DFT results

Task: estimate the HSE06 hybrid DFT result for orthorhombic IrSbSe (space group Pca2₁, no. 29).
Answer: calculated VBM–CBM gap 1.6 eV

Q: What does r2SCAN meta-GGA give for ThPd4Ge12 (space group Im-3)?
A: The magnetization M is 0.0 μ_B/atom.

Q: What does r2SCAN+rVV10 give for hexagonal NbNaO₂ (space group P6₃/mmc, no. 194)?
A: The mass density is 5.69 g/cm^3 and the E_coh is 5.92 eV atom⁻¹.

Q: What does r2SCAN+rVV10 give for monoclinic Zn₂Se₇ (space group C2, no. 5)?
A: The V/N is 25 Å^3/atom.

Task: estimate the r2SCAN+D4 result for rhombohedral HCl (space group R3̄c, no. 167).
Answer: V/N 20 Å^3/atom
Measurements on HCl (Cmc21) find a volume of 19.77 Å³/atom (diffraction).

Q: What does r2SCAN with independent particles and HSE06's gap, at long wavelengths give for zinc-blende GaP (space group F4̄3m, no. 216) (gap: HSE06, wavelength: 589, thickness: 500)?
A: The index of refraction n(λ → ∞) at the independent-particle level is 2.97 and the zero-frequency birefringence at the independent-particle level is 0.000.
In the lab, it shows a refractive index of 2.964 (at 10000 nm).

Q: What does r2SCAN+rVV10 give for tetragonal HgAgCs₂Br₆ (space group I4/mmm, no. 139)?
A: The V/N is 33 Å^3/atom.

Q: What does r2SCAN meta-GGA give for orthorhombic SrRb₂GeSe₄ (space group P2₁2₁2, no. 18)?
A: The ΔEf is -1.3 eV atom⁻¹.

Task: estimate the r2SCAN+rVV10 result for orthorhombic ZnSiAsP (space group I2₁2₁2₁, no. 24).
Answer: mass density 4.15 g/cm^3, signed distance to the hull of all other phases (positive above) 8 meV/atom and E_coh 3.60 eV atom⁻¹

Task: estimate the HSE06 hybrid DFT result for monoclinic LuSeO₃F (space group P2₁/m, no. 11).
Answer: ΔEf -2.4 eV atom⁻¹

Q: What does r2SCAN meta-GGA give for orthorhombic ordered Ga₀.₅Al₀.₅N (space group Pna2₁, no. 33)?
A: The hole effective mass in the heaviest direction is 2.54 m_0, the splitting between the top two valence bands at the VBM is 0.06 eV, the smallest vertical gap to the next band up among states near the conduction band edge is 2.18 eV and the minimum splitting between the top two valence bands near the VBM is 0.00 eV.

Q: What does r2SCAN meta-GGA give for K4ZnBeO4 (space group I222)?
A: The ΔEf is -1.7 eV atom⁻¹.